ordered Si₁.₅Ge₀.₅C in I-4m2, -3% equibiaxial strain in (100) by HSE06 hybrid DFT => density of states within about 0.2 eV of the Fermi energy 0.133 states/eV per atom, elastic strain energy 16.66 meV atom⁻¹, average in-plane stress (tensile positive) -8.442 GPa
LiCuGa2Se4 in I-42m, +1% uniaxial strain along [100], other dimensions held by PET-OMAD-S (machine-learned potential) => elastic strain energy 0.504 meV atom⁻¹, uniaxial stress σ (positive in tension) 0.723 GPa
TiCu₂ in P6/mmm by HSE06 hybrid DFT => average volume per atom 13.2 Å3/atom
TiVGe in P4/nmm by PET-OMat-S (machine-learned potential) => formation enthalpy -0.57 eV/atom
Rb2TeO2F4 in I4/m, -0.8% uniaxial strain along [001] by DFT (PBEsol) (remark: without LO-TO splitting) => highest-frequency Γ mode without LO–TO splitting 806 1/cm
tetragonal PbTiO₃, under uniaxial strain of -0.75% in the [110] direction by r2SCAN meta-GGA => average volume per atom 13.1 Å3/atom; vs observed: unstrained PbTiO3 (P4mm): volume = 12.67 Å³/atom (158 K, diffraction)
KAgGa₂S₄ in I-42m by r2SCAN meta-GGA => lowest zone-center optical phonon frequency (negative if imaginary) 39.27 1/cm, orientationally averaged electronic relative permittivity ε_r,∞ 5.127, isotropically averaged refractive index n(λ → ∞) 2.264
InAl₂P₂As in P3m1 by DFT-LDA => average electron effective mass 0.34 m_e
BaBeSnO4 in Cm by r2SCAN meta-GGA => mean distance between the tin site and the 4 closest atoms 1.946 Å
Mg₂IrCu₃ in R-3m by mBEEF => average volume per atom 14.2 Å3/atom
CoAlRuCu in I4/mmm by optB86b-vdW => calculated bandgap energy 0.00 eV
YRhH₆ in R-3m by r2SCAN meta-GGA => Debye temperature from elastic constants 509.7 K
RaNaSF in P4/nmm by HISS => calculated direct band gap 4.508 eV, harmonic average of the effective mass of holes over crystal directions 1.161 m_e, Hill-averaged shear modulus G_H 21.77 GPa, Hill-averaged Young's modulus 55.59 GPa, second-order elastic constant C11 82.91 GPa, second-order elastic constant C12 16.72 GPa
ScAlN2 in P4/mmm, at 8 GPa by r2SCAN meta-GGA => dilatation ΔV/V -3.178 %
TiPt₂S₂Se₄ in P3m1, pressurized to 4 GPa by HSE06+D3(BJ) => calculated bandgap energy 0.00 eV
BaScCu₂Si₂ in P-3m1 by DFT (PBEsol) (remark: without LO-TO splitting) => highest-frequency Γ mode without LO–TO splitting 317 1/cm
beta-cristobalite SiO₂ in I-42d, +4.5% biaxial (110) strain at constant perpendicular cell length by LMBJ => calculated bandgap energy 8.90 eV; vs observed: unstrained SiO2 (phase not stated): band gap = 9.0 eV (indirect)
RaMgPH in P3m1, -0.5% biaxial strain in the (0001) plane by DFT (PBEsol) => average volume per atom 21.8 Å3/atom
La₂YCl₃ in C2/m by rVV10 => mean bond length at the Y site for 3-fold coordination 2.737 Å, mean bond length at the La site for 3-fold coordination 2.958 Å
InGa₂P₂Sb in Imm2, under uniaxial strain of -1.5% in the [010] direction by r2SCAN meta-GGA => elastic strain energy 1.887 meV atom⁻¹, uniaxial stress σ (positive in tension) -1.646 GPa
TiV₅Sb₂ in P-4m2 by MACE-MPA-0 (machine-learned potential) => Hill-averaged shear modulus G_H 65.28 GPa, Hill-averaged Young's modulus 171.5 GPa, second-order elastic constant C11 289.2 GPa, second-order elastic constant C12 100.6 GPa, second-order elastic constant C13 90.06 GPa, second-order elastic constant C33 245.7 GPa
Hg₂Cd₄SeTe₅ in P3m1, cell parameters taken from Hg₂Zn₄SeTe₅ by MACE-MPA-0 (machine-learned potential) (remark: without LO-TO splitting) => highest-frequency Γ mode without LO–TO splitting 198 1/cm
BaAg₂SiTe₃Se in Cm by HLE16 => orientationally averaged electronic relative permittivity ε_r,∞ 5.989, isotropically averaged refractive index n(λ → ∞) 2.447
Ca2Ag2SeTeF2 in P4mm, on the lattice of Sr2Ag2SeTeF2 by PET-MAD-S 1.6 (machine-learned potential) (remark: without LO-TO splitting) => highest-frequency Γ mode without LO–TO splitting 256 1/cm
Ba2ScRuO6 in Fm-3m by DFT-LDA (remark: not the ground state; doubtful) => average volume per atom 12.8 Å3/atom
CuSCO₃F₃ in R-3 by rVV10 => harmonic average of the effective mass of holes over crystal directions 4.909 m_e, maximum zone-centre vibrational frequency of the computational cell 1102 1/cm
Ti₈PbGe₃ in Imm2, pressurized to 7.5 GPa by r2SCAN meta-GGA (remark: without LO-TO splitting) => highest-frequency Γ mode without LO–TO splitting 335 1/cm
AgCuZn2 in P63/mmc, on the lattice of MgCuZn2 by HLE17 => calculated bandgap energy 0.00 eV
Pt2Cu3Al3 in P-62m by r2SCAN meta-GGA => bulk resistivity at room temperature 11.9 μΩ·cm
Mg₂EuAs₂ in P-3m1, -1% equibiaxial strain in (0001) by HSE06 hybrid DFT => maximum atom-resolved spin moment 6.967 Bohr magnetons, elastic strain energy 1.936 meV atom⁻¹, average in-plane stress (tensile positive) -1.278 GPa
ZrCuGaSn in P-1 by optB88-vdW => density of states within about 0.4 eV of the Fermi energy 0.354 states/eV per atom
Mg₅Se₂STe₂ in Cm by PET-MAD-S 1.6 (machine-learned potential) => formation enthalpy -1.33 eV/atom